Simulation summary

When Sr6ZnAl [Cmmm] is calculated with LDA, the V/N is 37 Å³/atom.
We ran PET-OMat-S (machine-learned potential) on FeCo5 [Cmmm, no. 65] and found that its V/N is 11 Å³/atom.
We ran MACE-MPA-0+D3(BJ) (machine-learned potential) on tetragonal CHN (at a pressure of 4 GPa) and found that its V/N is 9 Å³/atom.
When La3Pd2Ge2 [Immm, no. 71] is calculated with PBEsol, the V/N is 24 Å³/atom.
We ran MACE-MPA-0 (machine-learned potential) on Hg2SeTe [I-42m, no. 121] and found that its V/N is 34 Å³/atom.
We ran PBEsol+D3 on Ca6SnSiO2 [P4/mmm, no. 123] ((110) plane strained biaxially by -2.4%) and found that its V/N is 20 Å³/atom.
When AtIBr2 [Cmc21] is calculated with PET-MAD-S 1.6+D3(BJ) (machine-learned potential) (remark: doubtful: it relaxed to a cell whose proportions differ from the given one's by over 8%), the V/N is 42 Å³/atom.
We ran PBEsol on AgBGeSe4 [I-4] and found that its V/N is 23 Å³/atom.
When C7H7NO3S [P-1, no. 2] is calculated with HSE06+D3, the V/N is 10 Å³/atom. As measured, C7H7NO3S (P-1) has a volume of 10.10 Å³/atom (120 K, diffraction).
When RaSnH6 [R-3, no. 148] is calculated with PBEsol, the V/N is 13 Å³/atom.
When CdTaNO2 [P4mm, no. 99] is calculated with HISS+SOC, the V/N is 13 Å³/atom.
When β-niobium hemicarbide (at a pressure of 3 GPa) is calculated with PET-OMat-S (machine-learned potential), the V/N is 14 Å³/atom.
We ran PET-OMat-S (machine-learned potential) on Ba2CaNbS6 [C2/m, no. 12] and found that its V/N is 26 Å³/atom.
We ran r²SCAN+D3(BJ) on MoW3S7Te [P3m1, no. 156] and found that its V/N is 19 Å³/atom.
We ran r²SCAN+rVV10 on PbClI [Pnma] (remark: doubtful: two programs disagree under rev-vdW-DF2) and found that its V/N is 30 Å³/atom.
We ran r2SCAN on GaAl3As2P2 [Pm, no. 6] (uniaxially strained by -1.5% along [010]) and found that its V/N is 21 Å³/atom.